DFT results

HSE06+D3 gives Bi2MoO6 (P21/c) (remark: D3 may have made this false) a volume of 14.7 Å³/atom. As measured, Bi2MoO6 (Pca21) has a volume of 13.64 Å³/atom (diffraction).